Calculated properties

When Au8Zn2Tl (C2/m) is calculated with r²SCAN, the V/N is 18 Å3/atom. When In2Al4P3Sb3 (P3m1) (-2% biaxial strain in the (0001) plane) is calculated with r²SCAN, the out-of-plane strain normal to (0001) is 1.062 %. We ran G0W0+BSE on Bi2Si3O9 (P63/m) (at 8 GPa) and found that its index of refraction n at a wavelength of 589 nm accounting for electron-hole attraction is 1.927. We ran r²SCAN on Ni7Al (P2/m, no. 10) and found that its net magnetization is 0.5 Bohr magnetons per atom. When Cu3Au-type Mn3Ge ((111) in-plane biaxial strain of +1.6%) is calculated with GAM, the electronic density of states near the Fermi level (within about 0.2 eV) is 1.159 states/eV per atom, the ⟨vF⟩ is 2.882 10⁵ m/s, the spin polarization near EF is -62.31 %, the largest on-site spin moment is 3.721 μB, the ΔE vs. the undeformed cell is 2.112 meV/atom and the average in-plane stress (tensile positive) is 2.175 GPa. Experimentally, unstrained Mn3Ge (Pm-3m) has an ordered moment of 0.87 μB (powder, for Mn, saturation magnetisation per Mn). When Sn4SO7 (R3) (+4.5% shear strain between [0001] and [1-100]) is calculated with mBJ, the calculated energy gap is 1.4 eV. We ran GGA-PBEsol on AlInP2 (P-4m2, no. 115) (uniaxial strain ε = +3% along [001]) and found that its static k value is 12. We ran GGA-PBEsol on Hg3ZnSTe3 (R3m) and found that its shear modulus (VRH average) is 14.52 GPa, its polycrystalline Young's modulus (Hill) is 39.37 GPa, its C11 is 70.10 GPa, its C12 is 37.23 GPa, its C13 is 29.28 GPa and its C33 is 76.81 GPa. When Hf2C (P-3m1, no. 164) (lattice fixed to that of Ta2C) is calculated with HSE, the C13 is 157.0 GPa, the C33 is 489.0 GPa, the C44 is 72.49 GPa, the isotropic Poisson ratio (VRH) is 0.314, the speed of sound (longitudinal, polycrystalline) is 5.295 km/s and the speed of sound (shear waves, polycrystal) is 2.755 km/s. When CdPb4S5 (Immm, no. 71) is calculated with GGA-PBEsol, the formation energy per atom is -0.5 eV/atom. We ran SevenNet-0 (machine-learned potential) on Pt2Pd3Fe3 (Pmmm, no. 47) and found that its V/N is 14 Å3/atom. We ran HISS on TaHfSe4 (P-3m1, no. 164) and found that its calculated energy gap is 0.0 eV. We ran WC on Ni5Co4Mo3 (P4/mmm, no. 123) and found that its calculated energy gap is 0.0 eV. When Zn7BaO8 (P3m1, no. 156) is calculated with HSE (remark: doubtful: it includes the strain energy of another functional's geometry), the formation energy per atom is -1.6 eV/atom. When A15 V3Ge (uniaxial strain ε = +0.5% along [110]) is calculated with r²SCAN, the V/N is 13 Å3/atom. Experimentally, unstrained V3Ge (Pm-3n) has a volume of 13.65 Å³/atom (diffraction). When MgZn2O3 (P3m1) (-1.2% uniaxial strain along [11-20]) is calculated with HSE, the calculated energy gap is 2.8 eV. As measured, MgZn2O3 (alloy, P63mc) has a band gap of 3.99 eV (film, optical transmission). We ran GGA-PBEsol on SnIr2LaSi (I4mm, no. 107) (lattice fixed to that of LaIr2GeSi) and found that its electronic density of states near the Fermi level (within about 0.2 eV) is 0.391 states/eV per atom. When C6H8O4 (P-1, no. 2) is calculated with r2SCAN+D3(BJ) (remark: doubtful), the electron band mass is 3.73 m₀. When arsenious oxide (As2O3) (P63mc, no. 186) is calculated with TM, the V/N is 12 Å3/atom. When As2O3 (P21/c) is measured, the volume is 16.25 Å³/atom (100 K, diffraction). When TlSnSbBr6 (P312) (-3.6% biaxial strain in the (0001) plane) is calculated with r²SCAN, the V/N is 38 Å3/atom. When AlNbHf2 (Cmcm, no. 63) (uniaxial strain ε = -2% along [001]) is calculated with HSE, the V/N is 19 Å3/atom. We ran SevenNet-l3i5 (machine-learned potential) on Mg4Mn4WCr3Mo4 (P-43m, no. 215) and found that its wavenumber of the lowest-lying optical phonon at the Brillouin zone centre (negative if imaginary) is -152.7 cm^-1. We ran r2SCAN+rVV10 on mercuric cyanamide (HgCN2) (P21/c, no. 14) (P = 4 GPa) and found that its electron band mass is 0.51 m₀. We ran GGA-PBEsol on Al3Y6O2 (I4/mmm, no. 139) and found that its formation energy per atom is -1.2 eV/atom. We ran DFT-LDA on NbTa2Ge3C6 (P3m1, no. 156) (remark: doubtful: it includes the strain energy of another functional's geometry) and found that its formation energy per atom is 0.4 eV/atom. When α-bismuth sesquioxide ((001) in-plane biaxial strain of +3%) is calculated with r²SCAN, the lattice parameter a is 6.057 Å, the lattice parameter b is 8.426 Å, the unit-cell parameter c is 7.459 Å, the ρ_calc is 8.894 g/cm3, the mean nearest-neighbor separation is 2.154 Å and the shortest bond length from Bi to its first coordination sphere is 2.124 Å. When Bi2O3 (alpha, monoclinic, P21/c) is measured, a = 5.849, b = 8.164, c = 7.504 Å (300 K, synchrotron powder XRD, on the paper's own axes). When unstrained Bi2O3 (monoclinic, P21/c) is measured, the density is 9200 kg/m³. When Ni6CrTa (Pmm2, no. 25) is calculated with GGA-PBEsol, the net magnetization is 0.0 Bohr magnetons per atom. When Sn2Fe3Nb2 (R3m, no. 160) is calculated with BEEF-vdW, the hole eff. mass (directional harmonic avg.) is 1.140 m₀. We ran DFT-LDA on MgCdRh8Zn4Ge2 (I4/mmm) and found that its electronic density of states near the Fermi level (within about 0.4 eV) is 0.360 states/eV per atom. When GaInZnSe3Te (P1, no. 1) (uniaxial strain ε = -2.4% along [100]) is calculated with PET-OMAD-S (machine-learned potential), the V/N is 27 Å3/atom. We ran HSE on CsInVCl6 (P312) (spins parallel) and found that its net magnetization is 0.3 Bohr magnetons per atom. We ran GGA-PBEsol on MgIn2SeSTe2 (Cm) and found that its V/N is 30 Å3/atom.